GGA-PBEsol gives tetragonal ordered Ba₀.₅Sr₀.₅TiSn₂O₆ in I4mm ((001) biaxial strain, ε = +1%) a hole eff. mass (directional harmonic avg.) of 1.005 m_e, a strain energy per atom of 1.432 meV/atom and an avg. in-plane stress (+ = tension) of 1.992 GPa.
EV93 predicts that monoclinic Fe₂Pd₅ in C2/c (-2.4% axial strain in the [010] direction) has a near-Fermi-level density of states (DOS, window half-width ≈ 0.4 eV) of 0.780 states/eV per atom, a degree of spin polarisation around EF of -60.58 % and a largest on-site spin moment of 3.214 Bohr magnetons.
MACE-MPA-0 (machine-learned potential) predicts that tetragonal FeCo₅Ge₂ in I4/mmm has an elastic stiffness c44 of 99.68 GPa, a Poisson's ratio (Voigt–Reuss–Hill average) of 0.410, a longitudinal wave velocity of the polycrystalline aggregate of 5.297 km s⁻¹, a S-wave velocity of the polycrystalline material of 2.069 km s⁻¹ and a Debye temperature ΘD from the average sound velocity of 307.5 K.
EAM (force field) predicts that monoclinic TiAu₆Ag in C2/m has a softest optical mode frequency at q = 0 (negative if unstable) of 50.23 cm-1.
r²SCAN gives tetragonal ordered Sn₀.₂Ge₀.₈Se₀.₆Te₀.₄ in I4mm ((110) biaxial strain, ε = +2%) a calculated smallest valence-to-conduction band gap at the same k-point of 0.545 eV.
GGA-PBEsol predicts that cubic NaCdPbSb in F4̄3m has a cell volume per atom of 27 Å3/atom.
r2SCAN+D3(BJ) gives Sr10N4SeS3 in P1 (-2% biaxial strain in the (010) plane) an electron band mass of 0.32 m_e.
r²SCAN predicts that hexagonal Mn₃N in P6₃22 ((101̄0) biaxial strain, ε = +0.8%) has a near-Fermi-level density of states (DOS, window half-width ≈ 0.2 eV) of 0.399 states/eV per atom, a degree of spin polarisation around EF of 4.99 %, a largest on-site spin moment of 3.201 Bohr magnetons, a strain energy per atom of 1.020 meV/atom and an avg. in-plane stress (+ = tension) of 2.238 GPa.
SevenNet-l3i5 (machine-learned potential) gives CrSn12 in Im-3 (remark: without LO-TO splitting) a highest phonon wavenumber at q = 0 (without LO–TO splitting) of 140 cm-1.
r²SCAN gives NiAuAg3In in P-6m2 (on the lattice of NiAuCu3In) a nearest-neighbor distance averaged over all atoms of 2.520 Å and an average distance from the Ag site to its first coordination shell of 2.761 Å.
evGW0@r2SCAN gives hexagonal Na₃Ba₃As₂Bi in P6̄2m (3 GPa) a calculated smallest valence-to-conduction band gap at the same k-point of 1.514 eV.
HSE predicts that orthorhombic ordered SnSe₀.₄Te₀.₆ in Immm (keeping the Pb₅Se₂Te₃ lattice) has a calculated bandgap energy of 0.2 eV.
GGA-PBEsol gives tetragonal In₂AgSb in P4/mmm a cell volume per atom of 24 Å3/atom.
rev-vdW-DF2 predicts that tetragonal bismuth orthogermanate in I4/mmm (+1.5% axial strain in the [110] direction) has an optical transition energy (median) of 6.118 eV, a strain energy per atom of 1.699 meV/atom and a uniaxial stress (+ tensile, − compressive) of 3.116 GPa.
r2SCAN+D3(BJ) gives cubic titanium disulphide in Pa3̄ a formation enthalpy of -1.3 eV/atom. In experiments on TiS2 (P-3m1), the formation enthalpy is -407 kJ/mol (powder, thermochemical tables of Kubaschewski et al.).
r²SCAN gives cubic YRu in Pm3̄m a formation enthalpy of -0.3 eV/atom.
GGA-PBEsol gives monoclinic Ni₃Fe₂Co in Cm a mass density of 8.989 g/cm3, a nearest-neighbor distance averaged over all atoms of 2.431 Å, an a-axis lattice constant of 7.882 Å, a b lattice parameter of 3.519 Å, a length of lattice vector c of 4.904 Å and a conventional unit cell angle β of 109.7 °.
HSEsol gives monoclinic MgCdAgInS₄ in Cm a calculated bandgap energy of 1.4 eV.
r²SCAN gives orthorhombic TaRhCoPt in Pmmm (+1% axial strain in the [001] direction) a net magnetization of 0.2 μ_B/atom.
rVV10 gives triclinic C₆H₈N₁₀O₁₀ in P1̄ ((001) biaxial strain, ε = +0.5%) (remark: doubtful: the cell may not be fully relaxed) a hole eff. mass (directional harmonic avg.) of 2.694 m_e and a strain energy per atom of 0.154 meV/atom.
LAK predicts that ZrRuSi in P4/nmm (remark: doubtful: it includes the strain energy of another functional's geometry) has a formation enthalpy of -0.8 eV/atom.
PBEsol+DMFT predicts that Pd4Ni in I4/mmm has a highest long-lived on-site d-electron moment in the paramagnetic (PM) phase of 0.700 Bohr magnetons, a maximum instantaneous local moment of a d shell of 1.074 Bohr magnetons and a quasiparticle mass enhancement of 1.613.
r2SCAN+D3(BJ) gives triclinic C₁₀H₇F₂NO₃S in P1̄ a calculated bandgap energy of 3.1 eV.
GGA-PBEsol gives orthorhombic Al₄GaNP₄ in Imm2 (+1% axial strain in the [001] direction) a hole eff. mass (directional harmonic avg.) of 0.430 m_e, a strain energy per atom of 0.452 meV/atom and a uniaxial stress (+ tensile, − compressive) of 0.848 GPa.